First-principles data

r²SCAN gives Ga<sub>3</sub>BP<sub>3</sub>Sb (space group Pmm2) a V/N of 20 Å³ per atom.
r²SCAN predicts that Pb3Si2C3 (space group Pm) has a calculated electronic band gap of 0.0 eV.
MACE-MPA-0 (machine-learned potential) gives Ga4Sb3As (space group Cm) (+2% biaxial strain in the (001) plane) an elastic strain energy of 6.280 meV/atom and an average in-plane stress (σ<sub>xx</sub> + σ<sub>yy</sub>)/2 (tensile > 0) of 1.740 GPa.
PET-OMat-S (machine-learned potential) gives ordered Sc<sub>0.5</sub>In<sub>0.5</sub>Co<sub>3</sub>N (space group P4/mmm) (remark: without LO-TO splitting) an ω<sub>max</sub>(Γ) of 588 cm⁻¹.
Experiment gives BN (zinc blende, F-43m) a = 3.615 Å (high-pressure form). Experiment gives unstrained BN (cubic, F-43m) a density of 3.49 g/cm³ (polycrystal, compact pressed at 2440 C, no residual graphitic BN, water immersion). PBEsol predicts that BN (space group F-43m) (+3% uniaxial strain along [111]) has a lattice parameter along the a axis of 3.636 angstrom, a calculated density of 3.432 g/cm³, an average nearest-neighbor distance of 1.563 angstrom, a shortest bond length from B to its first coordination sphere of 1.563 angstrom, a distance from boron to the furthest atom in its first coordination sphere of 1.608 angstrom and a ⟨ε<sub>⊥</sub>⟩ of -0.206 %.
PBE predicts that Pb<sub>2</sub>LaNbO<sub>6</sub> (space group C2/m) (+1% equibiaxial strain in (010), other strain components zero) has a conduction-band effective mass of 0.37 mₑ.
PBE gives Ta2NbN3 (space group P-62m) a DOS within ~0.4 eV of E<sub>F</sub> of 0.106 states/eV per atom.
AM05 gives TiNb<sub>5</sub> (space group P2/m) (same cell size and shape as ZrNb<sub>5</sub>) a DOS within ~0.2 eV of E<sub>F</sub> of 1.620 states/eV per atom.
PBEsol predicts that InAl<sub>2</sub> (space group I4/mmm) (P = 4 GPa) (remark: doubtful) has a DOS within ~0.2 eV of E<sub>F</sub> of 0.371 states/eV per atom.
BLYP gives ordered Zr<sub>0.5</sub>Ti<sub>0.5</sub>As (space group P3m1) (P3m1-type order, 23% pairs of dissimilar atoms) a V/N of 20 Å³ per atom.
PBEsol predicts that VSiO<sub>4</sub> (space group I4<sub>1</sub>md) (remark: without LO-TO splitting) has an ω<sub>max</sub>(Γ) of 854 cm⁻¹.
MACE-MPA-0 (machine-learned potential) gives Os2Hg2O7 (space group Fd-3m) a V/N of 13 Å³ per atom.
LAK predicts that GeSi<sub>3</sub>C<sub>3</sub>Sn (space group Cm) (+1% equibiaxial strain in (100), other strain components zero) has a DOS within ~0.2 eV of E<sub>F</sub> of 0.039 states/eV per atom.
r²SCAN gives TiWCN (space group R3m) a formation energy from the elements of -0.8 eV/atom.
PBEsol gives a 2D sheet of As (in-plane uniaxial ε = +2%, ⊥ shortest lattice translation) a calculated electronic band gap of 0.3 eV.
PBEsol gives ordered Sn<sub>0.5</sub>Si<sub>0.5</sub>C (space group Pmm2) a DOS within ~0.2 eV of E<sub>F</sub> of 0.344 states/eV per atom.
r²SCAN predicts that PbCuO2 (space group P4/mmm) has a DOS within ~0.2 eV of E<sub>F</sub> of 0.281 states/eV per atom and an average electron speed at the Fermi level of 5.338 10⁵ m/s.
PET-OMat-S (machine-learned potential) gives Ba<sub>2</sub>Hf<sub>2</sub>O<sub>5</sub>S (space group Pmmm) (P = 6 GPa) a V/N of 16 Å³ per atom.
rev-vdW-DF2 predicts that MoVP<sub>2</sub>I<sub>2</sub> (space group P-6m2) has a DOS within ~0.2 eV of E<sub>F</sub> of 0.898 states/eV per atom, a near-E<sub>F</sub> spin polarization of 56.66 % and a largest on-site spin moment of 1.486 μB.
PBEsol gives ordered Sn<sub>0.5</sub>Ge<sub>0.5</sub>S<sub>0.5</sub>Te<sub>0.5</sub> (space group R3m) a conduction-band effective mass of 0.30 mₑ.
MACE-MPA-0 (machine-learned potential) predicts that ScSbO<sub>3</sub> (space group R-3) (remark: doubtful: it relaxed to a cell whose proportions differ from the given one's by over 8%; without LO-TO splitting) has an ω<sub>max</sub>(Γ) of 701 cm⁻¹.
PBEsol gives Al3GaBi4 (space group P-43m) (+1% biaxial strain in the (001) plane) a V/N of 32 Å³ per atom.
PBEsol predicts that ordered CdS<sub>0.5</sub>Se<sub>0.5</sub> (space group P3m1) has an orientationally averaged effective hole mass (harmonic average) of 0.221 mₑ.
In experiments on Cs2AgSbCl6 (Fm-3m), a = 10.701 Å (powder X-ray diffraction). PBEsol predicts that elpasolite Cs<sub>2</sub>AgSbCl<sub>6</sub> has a lattice parameter along the a axis of 10.57 angstrom, a calculated density of 3.987 g/cm³, an average nearest-neighbor distance of 2.859 angstrom, a shortest bond length from Cl to its first coordination sphere of 2.639 angstrom and a distance from chlorine to the furthest atom in its first coordination sphere of 2.644 angstrom.
PBEsol gives ordered Cd<sub>0.4</sub>Zn<sub>0.6</sub>S<sub>0.8</sub>Se<sub>0.2</sub> (space group R3m) a calculated lowest direct bandgap of 1.192 eV.
RPBE predicts that TiWRuCu (space group P4mm) has a formation energy from the elements of 0.1 eV/atom.
GFN1-xTB (tight binding) gives MgCdGa4O8 (space group F-43m) (+1% biaxial strain in the (001) plane) a V/N of 12 Å³ per atom.
Experiment gives Si (Fd-3m) a hole mass of 0.54 m_e. GLLB-SC gives open-framework Si (Si24) (space group Cmcm) an orientationally averaged effective hole mass (harmonic average) of 0.316 mₑ.
MACE-MPA-0+D3(BJ) (machine-learned potential) gives Li7Cu2N3 (space group R-3m) an elastic constant C<sub>44</sub> of 20.22 GPa.
LDA predicts that CaZrSb<sub>2</sub> (space group R-3m) has a V/N of 26 Å³ per atom.
PBEsol gives Ta<sub>3</sub>WC<sub>4</sub> (space group Pm-3m) a frequency of the lowest Γ-point optical mode (negative values denote imaginary frequencies) of 122.7 cm⁻¹.
PET-OMat-S (machine-learned potential) gives FeB-type TiSi (space group Pnma) (-1.2% uniaxial strain along [100]) an elastic strain energy of 1.085 meV/atom and a uniaxial stress σ (positive in tension) of -1.953 GPa.